Simulation summary

compound, space group, method, cell volume per atom [Å3/atom], observed
monoclinic indium(III) selenide, P21, r2SCAN+rVV10, 26, In2Se3 (R-3m): volume = 27.85 Å³/atom (diffraction)
HfZrGa6, I4mm, DFT-PBEsol, 17, -
tetragonal cesium cadmium antimonide (CsCdSb), P4/nmm, r2SCAN+rVV10, 36, -
Cs3(P2O2F10)(PF6), P-1, r2SCAN+rVV10, 15, -
Sc2PbC, R-3m, DFT-PBEsol, 18, -
TiW2Re, F-43m, DFT (r2SCAN), 15, -
MnSnGeO5, Pnma, r2SCAN+U, 13, -
trigonal AlB2P2N, P3m1, DFT (r2SCAN), 11, -
orthorhombic strontium magnesium platinum oxide (SrMgPtO4), Pnma, DFT (r2SCAN), 12, -
hexagonal barium zirconium sulfide, P63/mmc, r2SCAN+U, 26, -
orthorhombic ZnGe2O5, Pmma, hybrid DFT (HSE06), 13, -
orthorhombic mercury arsenide (HgAs2), Pna21, HSEsol, 26, -
hexagonal ordered Hf0.5Ti0.5B2, P6/mmm, DFT (r2SCAN), 9, -
Hg2CdZnS4, I-4, r2SCAN+rVV10, 24, -
GeTe2, I-42d, DFT (r2SCAN), 36, -
MgWO4, F-43m, r2SCAN+U, 26, MgWO4 (P2/c): volume = 11.00 Å³/atom (diffraction)
monoclinic Ta2SrSi4O14, P21, DFT (r2SCAN), 14, -
Mo3N2, R-3m, vdW-DF-cx, 11, -
Tl2S3, P63mc, optB86b-vdW, 24, -
tetragonal lithium gold tantalum telluride (Li2AuTaTe4), P-42m, DFT (r2SCAN), 34, -
As2Se, C2/m, rev-vdW-DF2, 24, -
cubic scandium niobium nitride (ScNb3N3), Pm-3m, DFT (r2SCAN), 12, -
orthorhombic Ga2ZnIr2OsGe2, Pnn2, DFT (r2SCAN), 15, -
tetragonal IrGaSr2AsO3, P4/nmm, DFT-PBEsol, 15, -